How well do first-principles methods describe Ca2(HF)2(AsF6)(HF2)2F (P4322)?

### Volume
| source | value | notes |
|---|---|---|
| experiment | 11.20 Å³/atom | diffraction |
| r²SCAN | 11.17 Å³/atom | calculated |